Simulation summary

FeSnF6 [R-3, no. 148] by r2SCAN (remark: doubtful: the run may have ended in a false, metastable or unconverged electronic or spin state; without LO-TO splitting) => highest zone-center phonon 559 cm⁻¹
ScHfNbO6 [P-31c, no. 163] by PBEsol (remark: without LO-TO splitting) => highest zone-center phonon 720 cm⁻¹
Rb2CaThO4 [P2/m, no. 10] by PBEsol (remark: without LO-TO splitting) => highest zone-center phonon 520 cm⁻¹
1T-vanadium ditelluride, -3% isotropic strain within the (0001) plane by rVV10 (remark: without LO-TO splitting) => highest zone-center phonon 266 cm⁻¹
V2Rh [Fd-3m], on the lattice of Fe2Rh by PBEsol (remark: without LO-TO splitting) => highest zone-center phonon 553 cm⁻¹
cobalt monosilicide [Pnma, no. 62], uniaxial strain ε = -0.5% along [010] by GFN1-xTB (tight binding) (remark: doubtful: it relaxed to a cell whose proportions differ from the given one's by over 8%; without LO-TO splitting) => highest zone-center phonon 412 cm⁻¹; vs lab value: unstrained CoSi (B20 cubic, P213): highest zone-centre phonon 423.4 cm⁻¹ (single crystal, 40 K, inelastic neutron scattering)
La2IrPd [Amm2] by PET-OMat-S (machine-learned potential) (remark: without LO-TO splitting) => highest zone-center phonon 128 cm⁻¹
VTiSiGe3 [C2, no. 5] by PET-OMAD-S (machine-learned potential) (remark: without LO-TO splitting) => highest zone-center phonon 348 cm⁻¹
CaZnAsF [P4/nmm] by r2SCAN (remark: without LO-TO splitting) => highest zone-center phonon 314 cm⁻¹
Ga2Al2AsSb3 [P3m1, no. 156], +2% isotropic strain within the (11-20) plane by PET-MAD-S 1.6 (machine-learned potential) (remark: without LO-TO splitting) => highest zone-center phonon 318 cm⁻¹
PtAu5 [C2/m, no. 12], at 8 gigapascals by PET-MAD-S 1.6 (machine-learned potential) (remark: without LO-TO splitting) => highest zone-center phonon 169 cm⁻¹
Cs2TiF4Cl2 [C2/m, no. 12], at 2 gigapascals by PBEsol (remark: without LO-TO splitting) => highest zone-center phonon 581 cm⁻¹
Al4PAs2Sb [R3m, no. 160], uniaxial strain ε = +2% along [0001] by PBEsol (remark: without LO-TO splitting) => highest zone-center phonon 411 cm⁻¹
Ga3AlN3As [P3m1, no. 156] by PBEsol (remark: without LO-TO splitting) => highest zone-center phonon 716 cm⁻¹
InBr2I [P-1, no. 2], at 2 gigapascals by PET-OMat-S+D3(BJ) (machine-learned potential) (remark: without LO-TO splitting) => highest zone-center phonon 243 cm⁻¹
In2AlGaSe4 [I-42m], on the lattice of In2AlGaTe4 by LDA (remark: without LO-TO splitting) => highest zone-center phonon 338 cm⁻¹